Computed values

r²SCAN gives La$_2$O$_{13}$Ti$_5$ (C2) a shear modulus of 41 GPa and a Young's modulus of 113 GPa.
r2SCANh predicts that OV (P6$_3$/mmc) has a largest atomic moment of 2.09 μB and a magnetisation of 0.00 T.
r²SCAN gives F$_2$V (Pa$\bar{3}$) a volume of 11 Å³/atom. Experimentally, F2V (P42/mnm) has a volume of 12.44 Å³/atom (diffraction).
r2SCAN+rVV10 predicts that BiKMg$_2$Se (P2$_1$/m) has a net moment of 0.0 μB/atom.
r2SCAN+rVV10 predicts that BaGe2PN5 (P212121) has a density of 5.24 g/cm³, an energy above competing phases of 48 meV/atom and a cohesive energy of 4.88 eV/atom.
AMSET (on HSE06's bands) predicts that As$_2$OsP$_2$ (P2$_1$/c) (wavelength: 650, thickness: 1000, diameter: 20, bias: 1, gap: HSE06, bands: hse06) has a mobility of electrons in the photodiode of 382.6 cm²/(V s) and a mobility of holes in the photodiode of 173.9 cm²/(V s).
HSE06 with independent particles, at long wavelengths gives F$_6$LiMoTl$_2$ (Fm$\bar{3}$m) (wavelength: 193) a long-wave refractive index by independent particles on HSE06's bands of 1.79 and a long-wave birefringence by independent particles on HSE06's bands of 0.000.
a learned potential, on a structure that the potential relaxed and DFT didn't gives Cs$_3$In$_5$Pt$_3$ (P$\bar{6}$m2) a volume by a learned potential, on a structure that it relaxed and DFT didn't of 41.58 Å³ per atom, a formation energy by a learned potential, on a structure that it relaxed and DFT didn't of -0.307 eV per atom and an energy above rivals by a learned potential, on a structure that it relaxed and DFT didn't of 83 meV per atom.
r2SCAN+rVV10 gives N$_5$Y$_4$Zr (I4/m) a bulk modulus of 191 GPa.
r²SCAN predicts that S$_5$Sc$_2$Sn (C2/m) has a bulk modulus of 47 GPa.
rev-vdW-DF2 gives S$_2$Sc (R3m) a volume of 22 Å³/atom.
r²SCAN predicts that Ag$_3$NaS$_8$Sc$_4$ (R$\bar{3}$m) (carriers: holes, per-atom: 0.05) has a superconducting temperature with 0.05 holes per atom in r2SCAN of 2.9 K, a superconducting temperature by anisotropic theory with 0.05 holes per atom in r2SCAN of 2.9 K, an electron-phonon coupling λ with 0.05 holes per atom in r2SCAN of 0.69 and a logarithmic mean energy of the phonons that couple with 0.05 holes per atom in r2SCAN of 8.8 meV.
r2SCAN, with independent particles predicts that BaMo3S3 (P63/m) has a film's extinction coefficient k at 193 nm of 2.24 and a film's refractive index n at 193 nm of 1.77.
r²SCAN gives BTa$_2$ (I4/mcm) a volume of 14 Å³/atom. As measured, it has a volume of 13.56 Å³/atom (diffraction).
r2SCAN+rVV10 gives V2O5 (P42/mbc) a density of 3.13 g/cm³, an energy above competing phases of 36 meV/atom and a cohesive energy of 5.92 eV/atom. Experiment gives V2O5 (orthorhombic, Pmmn) a cohesive energy of 3802 kJ/mol, or 5.629 eV per atom (atomization energy at 0 K). Experiment gives V2O5 (α, Pmmn) a density of 3.4 g/cm³.
r2SCAN+rVV10 predicts that a (011)-oriented BiTe$_4$Y$_2$ surface (Imma) has a surface energy of 0.4 J/m2.
r²SCAN predicts that TaCoSi (Pnma) has a bulk modulus of 253 GPa.
r²SCAN predicts that IrO$_6$Y$_2$ (P2$_1$/c) (remark: without scattering by spins) has a lattice thermal conductivity along a at 300 K by the Boltzmann equation in r2SCAN of 3.98 W/(m K), a lattice thermal conductivity along b at 300 K by the Boltzmann equation in r2SCAN of 4.77 W/(m K), a lattice thermal conductivity along c at 300 K by the Boltzmann equation in r2SCAN of 2.59 W/(m K), a mean lattice thermal conductivity with one isotope of each element at 300 K by the Boltzmann equation in r2SCAN of 3.71 W/(m K) and a lattice thermal conductivity in its best direction at 300 K by the Boltzmann equation in r2SCAN of 4.77 W/(m K).
r2SCAN+rVV10 gives Cd6InSb4I3 (Fm-3m) a volume of 47 Å³/atom.
linear response in PBEsol gives C$_2$NiTh$_2$ (I4/mmm) an electron-phonon coupling λ of 0.22.
r²SCAN predicts that Al$_3$Ga$_2$O$_8$ (C2/m) has a density of 4.57 g/cm³, an energy above competing phases of 93 meV/atom, a cohesive energy of 5.62 eV/atom and a states at Fermi level of 0.25 per eV per atom.
Meep, on r2SCAN predicts that AlPd$_3$Y$_4$ (Pmm2) has a wire-grid extinction ratio at 365 nm of 19.8 dB and a wire-grid transmittance at 365 nm of 64 %.
r²SCAN gives SiC (P6cc) a net moment of 0.0 μB/atom.
r²SCAN predicts that CdPb$_2$S$_3$ (P$\bar{3}$m1) has a net moment of 0.0 μB/atom.
r2SCAN+rVV10 gives O$_4$Sb$_2$Zn (C2/m) an energy of formation of -1.4 eV/atom.
r²SCAN gives Cr$_3$CsS$_3$ (Fmmm) a density of 3.75 g/cm³, an energy above competing phases of 109 meV/atom, a cohesive energy of 3.76 eV/atom and a states at Fermi level of 0.60 per eV per atom.
r²SCAN gives C$_4$Cr$_5$N (Amm2) a net moment of 0.0 μB/atom.
r2SCAN+rVV10 gives F$_{12}$GeS$_2$ (Pnnm) a net moment of 0.0 μB/atom.
isotropic Eliashberg theory in r2SCAN gives Ta$_3$Ti (C2/m) a superconducting temperature by isotropic Eliashberg theory in r2SCAN of 11.0 K.
r2SCAN+U predicts that MoNaO$_2$ (R$\bar{3}$m) has a bulk modulus of 108 GPa.
r2SCANh gives O$_5$TiW (P$\bar{1}$) (remark: without LO-TO splitting) a top optical phonon of 990 cm-1.
HSE gives MoO$_6$Pb$_3$ (P2$_1$/m) a calculated least direct gap of 3.60 eV, a density of 7.17 g/cm³ and an energy above competing phases of 12 meV/atom.